First-principles data

According to GGA-PBEsol, monoclinic Cd4MnS5 [Cm, #8] has a largest spin moment on one atom of 4.186 μB. At the r²SCAN level, the laurionite-type HPbOBr(100) surface (10.9 Å thick film) shows a theoretical band gap of 3.27 eV. At the PET-OMat-S (machine-learned potential) level, the tetragonal Fe2PtPd(110) surface [P4/mmm, #123] (7.7 Å thick film) shows a surface energy of 2.01 J/m². According to GGA-PBEsol, the (001) surface of WC [Cmcm] (7.4 Å film) has a density of states within about 0.2 eV of the Fermi level of 0.565 states/eV per atom. According to SevenNet-l3i5 (machine-learned potential), the (010) surface of CoFe [Cmmm] (15.9 Å film) has a surface energy of 2.62 J/m². At the GGA-PBEsol level, the (10-10) surface of MnBi [P63/mmc] (7.3 Å film) shows a work function of 4.43 eV. At the MACE-MPA-0 (machine-learned potential) level, the (001) surface of ZrTi2N3 [Immm] (9.3 Å film) shows a surface energy of 2.69 J/m². In the lab, In0.5Al0.5P (zincblende random alloy, F-43m) shows a smallest direct gap of 2.6 eV (film, low-temperature optical absorption). According to HSE06@PBE, the (11-20) surface of CuPt-ordered InAlP2 [R3m] (6.0 Å film) has a theoretical band gap of 1.23 eV.